Calculated properties

r2SCAN gives RaC4O4 (I41/a) a theoretical energy gap of 2.98 eV.
HSE06 predicts that KInCl<sub>2</sub>F<sub>2</sub> (Cmcm) has a theoretical energy gap of 4.91 eV.
HSE06 gives BeSiN<sub>2</sub> (Pmc2<sub>1</sub>) a theoretical energy gap of 6.39 eV.
r²SCAN+rVV10 gives NaYZnSe3 (Cmcm) a theoretical energy gap of 2.48 eV.
r2SCAN gives ReCo<sub>2</sub>Al<sub>3</sub>Ge<sub>2</sub> (P-1) a theoretical energy gap of 0.00 eV.
LDA predicts that Mo<sub>3</sub>NiB<sub>3</sub> (Cmcm) has a theoretical energy gap of 0.00 eV.
r2SCAN gives LaTaSiO6 (P312) a theoretical energy gap of 4.16 eV.
r2SCAN gives BiP (P6<sub>3</sub>mc) a theoretical energy gap of 0.00 eV.
evGW0 gives KGaI<sub>2</sub>Br<sub>2</sub> (Cc) a theoretical energy gap of 6.00 eV.
r2SCAN predicts that AgGaAl<sub>6</sub> (P-6m2) has a theoretical energy gap of 0.00 eV.
HSE06 predicts that RbTaOCl<sub>4</sub> (P4) has a theoretical energy gap of 4.25 eV.
In experiments on SrTiN2 (P4/nmm), the band gap is 1.63 eV (polycrystal, optical absorption edge). HSE06 predicts that SrTiN<sub>2</sub> (I-42d) has a theoretical energy gap of 3.63 eV.
Experiment gives BN (P63/mmc) a band gap of 5.96 eV (hexagonal, indirect). HSE06 gives BN (P6<sub>3</sub>/mmc) a theoretical energy gap of 5.62 eV.
r²SCAN+rVV10 predicts that GaAlSb2 (R3m) has a theoretical energy gap of 0.70 eV.
HSE06 predicts that 2H-MoS2 (P63/mmc) has a theoretical energy gap of 1.47 eV.
HSE06 predicts that TlNbV2O8 (Pc) has a theoretical energy gap of 3.49 eV.
r²SCAN+rVV10 gives In<sub>3</sub>AlSe<sub>5</sub>S (Pm) a theoretical energy gap of 0.95 eV.
r2SCAN gives TlAg<sub>2</sub>RhF<sub>6</sub> (R-3) a theoretical energy gap of 1.93 eV.
Experiment gives TiSnO3 (R-3) a band gap of 1.82 eV (powder, diffuse reflectance). HSE06 gives ilmenite-type TiSnO<sub>3</sub> (R-3) a theoretical energy gap of 2.04 eV.
HSE06+D3 predicts that HgHCO<sub>3</sub> (P-1) has a theoretical energy gap of 4.59 eV.
HSE06 gives MnCl<sub>3</sub> (Cc) a theoretical energy gap of 1.68 eV.
HSE06 gives SrCuTeF (P2<sub>1</sub>/m) a theoretical energy gap of 2.55 eV.
HSE06+D3 predicts that LiGe2P3 (Imm2) has a theoretical energy gap of 1.01 eV.
HSE06 predicts that Mg2Ti3B2O4 (P-6m2) has a theoretical energy gap of 0.00 eV.
HSE06 predicts that InAlTeO<sub>6</sub> (P312) has a theoretical energy gap of 3.98 eV.
HSE06 predicts that ScOCl (P-6m2) has a theoretical energy gap of 3.90 eV.
DD-r²SCANH with spin-orbit coupling predicts that CaZn(SCN)<sub>4</sub> (C2) has a theoretical energy gap of 5.98 eV.
Experimentally, Mo2TeSe3 (alloy, P63/mmc) has an optical gap of 1.42 eV (1 layer, photoluminescence peak). HSE06 predicts that Mo2TeSe3 (P3m1) has a theoretical energy gap of 1.16 eV.
When BiCdO2I (alloy, I4/mmm) is measured, the band gap is 2.52 eV (nanostructure, optical absorption edge). HSE06 predicts that BiCdO<sub>2</sub>I (I4mm) has a theoretical energy gap of 2.46 eV.
HSE06 gives K<sub>4</sub>CdSb<sub>2</sub> (R-3m) a theoretical energy gap of 1.41 eV.
HSE06 predicts that CeTh<sub>2</sub>O<sub>4</sub>Se<sub>2</sub> (I4/mmm) has a theoretical energy gap of 0.76 eV.
DD-r²SCANH with spin-orbit coupling gives CsNb<sub>2</sub>O<sub>5</sub>F (Cc) a theoretical energy gap of 5.04 eV.